Crystal & Symmetry & Case & Method & Remark & Work function Φ [eV] & observed \\
\hline
IrCuAl3 & P3m1 & (11-20) surface, 6.3 Å film & revPBE & - & 4.4 & - \\
Ru$_{2}$Ir & - & thin (0001)-oriented layer, about 13 Å thick ({111} on the underlying cubic axes), with Fe for the outermost Ru & DFT (PBEsol) & - & 4.7 & - \\
PtNiGe & Pmmn & (100) surface, 4.2 Å film & DFT (PBEsol) & - & 4.9 & - \\
Fe$_{2}$Ni$_{3}$ & - & thin (100)-oriented layer, about 7 Å thick ({211} on the underlying cubic axes), with Pt for the outermost Fe & DFT (PBEsol) & - & 5.3 & - \\
(100)-oriented orthorhombic VCoSi surface & Pnma & 11.8 Å film & BLYP & - & 4.5 & - \\
(100)-oriented monoclinic Ta$_{2}$Nb$_{3}$WC$_{6}$ surface & C2/m & 4.7 Å film & DFT (PBEsol) & - & 4.2 & - \\
(001)-oriented rutile ruthenia surface & - & 20.1 Å film & r2SCAN meta-GGA & - & 4.4 & RuO2 (P42/mnm): work function = 5 eV (approximate, electrode) \\
SrBi3 & - & (111) film, about 12 Å thick & DFT (PBEsol) & - & 3.7 & - \\
(11$\bar{2}$0)-oriented trigonal FeCoNi surface & P3m1 & 4.9 Å film & DFT (PBEsol) & - & 4.4 & - \\
(100)-oriented monoclinic Ta$_{2}$NbC$_{3}$ surface & C2/m & 20.0 Å film & optB88-vdW & - & 3.9 & - \\
MgZnO2 & Cmmm & (010) surface, 15.4 Å film & DFT (PBE) & - & 5.2 & - \\
InAu2Bi & P-6m2 & (11-20) surface, 8.8 Å film & DFT (PBE) & - & 4.2 & - \\
(010)-oriented orthorhombic CoCuSi$_{2}$ surface & Pmc2$_{1}$ & 11.5 Å film & DFT (PBE) & - & 4.0 & - \\
PtCoO2 & R-3m & (11-20) surface, 8.4 Å film & DFT (PBEsol) & - & 4.7 & - \\
Si3C & Imm2 & (110) surface, 16.1 Å film & DFT-LDA & - & 4.6 & - \\
PdNiGaAs & Pmn21 & (010) surface, 16.9 Å film & DFT-LDA & - & 5.0 & - \\
TiN (titanium(III) nitride) & - & (001) surface plane, 8.5 Å film & DFT (PBE) & - & 2.8 & TiN (Fm-3m): work function = 3.75 eV \\
LaSbTe & P4/nmm & (100) surface, 11.1 Å film & DFT-LDA & - & 4.6 & - \\
Pt2GeSi & - & (001) film, about 11 Å thick (on the ordered crystal's own axes) & r2SCAN meta-GGA & - & 4.6 & - \\
(010)-oriented orthorhombic TiAl$_{2}$N$_{3}$ surface & Pmmn & 8.2 Å film & PBE+rVV10L & - & 3.0 & - \\
FeO & P42/mmc & (101) surface, 9.7 Å film & DFT (PBEsol) & not the ground state & 5.1 & FeO (NaCl type, Fm-3m): work function = 3.85 eV \\
(100)-oriented tetragonal WTiO$_{4}$ surface & I$\bar{4}$m2 & 3.9 Å film & DFT (PBE) & - & 4.1 & - \\
PtSn4 & Ccce & (001) surface, 6.4 Å film & DFT (PBEsol) & - & 4.2 & PtSn4 (orthorhombic PtSn4, Ccce): work function = 4.7 eV (film, (010) face, photoemission secondary electron cut-off) \\
(100)-oriented orthorhombic Pd$_{2}$GeSi surface & Pmn2$_{1}$ & 5.2 Å film & DFT (PBEsol) & - & 4.6 & - \\